Ti$_2$MnIr$_2$CuGa$_2$ (space group P$\bar{4}$m2, #115) was studied in MACE-MPA-0 (machine-learned potential), where its lowest optical phonon at the zone centre (negative if imaginary) equals 67.00 cm⁻¹.
Ba$_2$SrMgO (space group P4/mmm, #123) was studied in r2SCAN meta-GGA (remark: doubtful: the cell and its end members may not have kept one structure), where its energy of mixing from Ba3MgO and Sr3MgO in the Pm-3m structure equals 4.544 meV/atom.
Within SevenNet-l3i5 (machine-learned potential), Ba2Ag2S2Se (space group C2/m) (-1.5% biaxial strain in the (001) plane) (remark: without LO-TO splitting) is found to have a highest zone-center phonon of 230 cm⁻¹.
Measurements on La2ZnTiO6 (P21/c) find a volume of 12.33 Å³/atom (diffraction). La$_2$ZnTiO$_6$ (space group R$\bar{3}$, #148) was studied in HSE06 hybrid DFT, where its volume equals 12.2 Å³ per atom.
As measured, unstrained TiO2 (P42/mnm) has a highest zone-centre phonon of 828 cm⁻¹ (300 K, polarised Raman). TiO$_2$ (space group Pna2$_1$, #33) ([010] axis strained uniaxially by -2%) was studied in r2SCAN meta-GGA (remark: without LO-TO splitting), where its highest zone-center phonon equals 1011 cm⁻¹.
Within r2SCAN+D3(BJ)-ATM, Ba2Y2Ag2S4TeSe (space group Amm2) (remark: doubtful) is found to have a hole mass (harmonic mean over directions) of 0.671 m_e.
VMoP$_2$ (space group Pmc2$_1$, #26) was studied in r2SCAN meta-GGA, where its formation energy equals -0.76 eV per atom.
K$_2$CaSn$_2$S$_4$ (space group C2/m, #12) (+3.6% (100) biaxial strain, out-of-plane dimension fixed) was studied in GGA-PBEsol, where its energy relative to the unstrained cell equals 11.75 meV/atom and its mean in-plane stress, positive in tension equals 1.627 GPa.
Within HSEsol, YCuAl$_5$ (space group P4/mmm, #123) (remark: without LO-TO splitting) is found to have a highest zone-center phonon of 356 cm⁻¹.
Sr$_2$AlNbO$_6$ (space group I4/m, #87) was studied in HSE06 hybrid DFT (remark: doubtful), where its calculated smallest direct gap equals 4.607 eV.
Within MACE-MPA-0 (machine-learned potential), SrCuGa (space group P4/nmm, #129) is found to have a lowest optical phonon at the zone centre (negative if imaginary) of 21.11 cm⁻¹.
When unstrained SnS2 (P-3m1) is measured, the highest zone-centre phonon is 339 cm⁻¹ (single crystal, room-temperature far-infrared reflectivity). 2H-SnS$_2$ (space group P$\bar{3}$m1, #164) (ε$_{biax}$ = +0.8% in the (10$\bar{1}$0) plane) was studied in CHGNet 0.3.0+D3(BJ) (machine-learned potential) (remark: without LO-TO splitting), where its highest zone-center phonon equals 271 cm⁻¹.